Calculated properties

Ag₂Cd₂Mg (C2/m) was studied in r2SCAN meta-GGA, where its average volume per atom equals 19 Å³/atom. The (110) surface of Nb2Pt3 (Immm) was studied in r2SCAN meta-GGA, where its E_surf equals 2.1 J m-2. Within r2SCAN meta-GGA, the (121) surface of orthorhombic tin(II) tungstate is found to have an E_surf of 0.4 J m-2. Within HSE06 hybrid DFT, Ba2V2O7 (P-1) is found to have a computed electronic band gap of 5.2 eV. In experiments on it, the band gap is 3.09 eV (powder, UV-visible absorption edge). The (102) surface of Cu₅La₂Pd₅ (Pmmm) was studied in r2SCAN meta-GGA, where its E_surf equals 1.5 J m-2. Neutral V_O in BaGeO₉Si₃ (P-6c2) (μ_O at the O-rich limit) was studied in r2SCAN meta-GGA, where its formation energy E_f equals 5.6 eV. Within HSE06 hybrid DFT, Cu₂Se₈Tl₂Zr₃ (C2/m) is found to have a computed direct gap Eg^dir of 1.23 eV. Within r2SCAN meta-GGA, F₄₀Ga₇RuSn₈ (P-1) (remark: the magnetic order is undecided) is found to have a maximum magnetic moment on an individual atom of 0.64 Bohr magnetons, a volume magnetization μ0M of 0.01 T and an energetic preference for ferromagnetism over the lowest-lying alternative ordering of 0.0 meV per magnetic atom. orthorhombic stannous selenide (Pnma) was studied in r2SCAN+rVV10, where its frequency of the lowest-lying optic mode at the zone centre equals 35 cm-1 and its highest Γ-point phonon frequency including LO–TO splitting equals 193 cm-1. Within the study of adsorption in BEEF-vdW (on RPBE's structures), the (0001) surface of Mn5Ge (P-3m1) (slab: large) is found to have a BEEF-vdW ensemble uncertainty in the H adsorption energy of 0.09 eV, a standard deviation σ_BEEF of the binding energy of adsorbed CH₃ of 0.11 eV and a BEEF-vdW error estimate for the adsorption energy of H relative to that of CH₃ of 0.10 eV. Within an optimally tuned hybrid with spin-orbit coupling, Cu2CdGeSeS3 (Cm) is found to have a computed electronic band gap of 1.5 eV. Within r2SCAN+D4, Cl₂GeTb₂ (P-3m1) is found to have a shear modulus of 19 GPa and a Young's modulus of elasticity of 46 GPa.